DFT results

Within DFT-LDA, SnReS2Se2 in P3m1, no. 156 is found to have a density of states within about 0.2 eV of the Fermi energy of 0.491 states/eV per atom.
Experimentally, Co (Fm-3m) has a C12 of 160 GPa (298 K), a C44 of 92 GPa (298 K) and a Poisson's ratio of 0.337 (β (fcc), 298 K). Experimentally, Co (P63/mmc) has a longitudinal speed of sound of 5.827 km/s (298 K). Experimentally, Co (cubic close-packed (fcc), nanocrystalline, Fm-3m) has an ordered moment of 1.8 μB (film, 21.6 nm, for Co, 300 K, SQUID magnetometry). Experimentally, Co (hcp, P63/mmc) has a transverse speed of sound of 3037 m/s (polycrystal). Co in Fm-3m was studied in DFT-LDA, where its elastic tensor component C12 equals 210.5 GPa, its elastic tensor component C44 equals 167.9 GPa, its max. atomic spin moment m_s equals 1.651 Bohr magnetons, its ν_VRH equals 0.300, its longitudinal wave velocity of the polycrystalline aggregate equals 6.595 km s⁻¹ and its polycrystalline shear wave velocity equals 3.528 km s⁻¹.
Ru2PtAg in P3m1 (+3% biaxial strain in the (0001) plane, other dimensions held) was studied in r²SCAN, where its density of states within about 0.4 eV of the Fermi energy equals 0.729 states/eV per atom and its avg. in-plane stress (+ = tension) equals 14.58 GPa.
Y2TaAsO8 in Cm, no. 8 was studied in GGA-PBE, where its ρ equals 6.247 g/cm³, its mean nearest-neighbour distance equals 1.950 Å, its a-axis lattice constant equals 14.77 Å, its b equals 3.807 Å, its unit-cell parameter c equals 5.321 Å and its β angle of the conventional unit cell equals 93.56 degrees.